Calculations on h-lutetium manganite in #185 with r²SCAN+D3 yield a total magnetic moment per atom of 0.3 Bohr magnetons per atom. With r²SCANh, we obtain for Heusler MnPd2Sn a total magnetic moment per atom of 1.1 Bohr magnetons per atom. As measured, MnPd2Sn (Fm-3m) has a saturation moment per atom of 1.06 μB (L2_1). With OFR2, we obtain for Heusler Fe2MnSi (remark: in its own antiferromagnetic order) a total magnetic moment per atom of 0.0 Bohr magnetons per atom. When Fe2MnSi (Fm-3m) is measured, the saturation moment per atom is 0.583 μB (L2_1). With r²SCAN+D4, we obtain for Co2Na7O6 in #15 (remark: in its own antiferromagnetic order) a total magnetic moment per atom of 0.0 Bohr magnetons per atom. With LAK, we obtain for L10 platinum manganese (remark: in its own antiferromagnetic order) a total magnetic moment per atom of 0.0 Bohr magnetons per atom. Calculations on AlCu2Mn Heusler alloy with PBEsol yield a total magnetic moment per atom of 0.9 Bohr magnetons per atom. As measured, it has a net moment of 0.9 μB/atom (roughly, at 4 K, by vibrating-sample magnetometry, on single crystals). With revPBE+D3, we obtain for Au2Hf in #139 a total magnetic moment per atom of 0.0 Bohr magnetons per atom. Calculations on Ce3Pd3Bi4 in I-43d with HSE06 yield a total magnetic moment per atom of 0.1 Bohr magnetons per atom. With r²SCAN+D3, we obtain for EuGeK2Se5 in #14 a total magnetic moment per atom of 0.8 Bohr magnetons per atom. Calculations on hcp cobalt in #194 with HSE06 yield a total magnetic moment per atom of 2.1 Bohr magnetons per atom. In the lab, it shows a saturation moment per atom of 1.7 μB (0 K). With HSE06+D3, we obtain for GdN in Fm-3m a total magnetic moment per atom of 3.5 Bohr magnetons per atom. Experiment gives it a saturation moment per atom of 3.5 μB. With r²SCAN+rVV10, we obtain for BaMnO3 (barium manganite) in #186 (remark: in its own antiferromagnetic order) a total magnetic moment per atom of 0.0 Bohr magnetons per atom.